First-principles data

| formula | symmetry | system | functional | remark | result | expt. |
|---|---|---|---|---|---|---|
| trigonal Al4PBi2Sb | P3m1, #156 | neutral Sb monovacancy, simulation box of 32 atoms | DFT (PBE) | - | D(E) averaged from about 0.4 eV below to about 0.4 eV above EF 0.240 states/eV per atom | - |
| hexagonal AlBNP | P-6m2, #187 | Si on the Al site, 25% Si doping | r2SCAN+D3(BJ) | - | computed HOMO-LUMO gap 0.000 eV | - |
| rhombohedral CsCd4As3 (11-20) surface | R-3m, #166 | 6.7 Å thick film | r2SCAN meta-GGA | - | mean nearest-neighbour (NN) spacing 2.784 Å; slab thickness between the outermost nuclei 5.463 Å; minimum interatomic distance 2.585 Å | - |
| monoclinic NbSnS4 | P2/m, #10 | two-dimensional (2D) nanosheet, thickness of 2 layers | DFT (PBEsol) | - | E_vac − EF 5.82 eV | - |
| orthorhombic Pb3S2Se | Immm, #71 | - | DFT (PBEsol) | - | bulk modulus B 58 GPa | - |
| monoclinic Ir4Ni4Ge3Si5 | Pm, #6 | - | DFT (PBEsol) | - | mean nearest-neighbour (NN) distance of nickel for a coordination number of 10 2.563 Å | - |
| rhombohedral Li2TaNbO6 | R3, #146 | neutral Nb antisite on the Li site (site 2 of 2), simulation box of 40 atoms | DFT (PBEsol) | - | avg. 1NN radial relaxation around the defect (+ outward, − inward) -0.010 Å; maximum change in position of a host atom 0.121 Å | - |
| GeBi2Te4 | R3m | sheet, 2 layers | r2SCAN meta-GGA | doubtful: the gap is so narrow that the bands may be crossed or inverted | computed minimum vertical band gap 0.052 eV | bulk GeBi2Te4 (R-3m): band gap = 0.2 eV |
| tetragonal W2PtAl5 | P4/mmm, #123 | - | DFT (PBEsol) | - | lattice parameter along the a axis 3.837 Å; cell length c 8.168 Å | - |
| B4Sb3As | P-43m | - | DFT (PBEsol) | - | bulk modulus B 112 GPa | - |
| orthorhombic Ru3Ni (110) surface | Cmc21, #36 | 9.0 Å thick film | DFT (PBE) | - | mean nearest-neighbour (NN) spacing 2.532 Å; slab thickness between the outermost nuclei 7.630 Å; minimum interatomic distance 2.463 Å | - |
| monoclinic Cd4HgTe5 | Cm, #8 | Mg on the Cd site (site 4 of 4), 1 of 12 replaced | PBE0@PBE | - | computed largest Eg near the Fermi energy 1.560 eV; computed HOMO-LUMO gap 1.560 eV | undoped Cd4HgTe5 (alloy, F-43m): band gap = 1.05 eV (300 K, optical transmission) |